Calculations on Pd2Si (#194) (under 20 GPa pressure) with DFT-PBEsol yield a cell volume per atom of 12.8 A^3/atom. When Pd2Si (P-62m) at ambient pressure is measured, the volume is 13.94 Å³/atom (diffraction).
With DFT-r2SCAN, we obtain for Si3C2Ge (#21) a mean density of states in a window of roughly ±0.4 eV centred on EF of 0.072 states/eV per atom.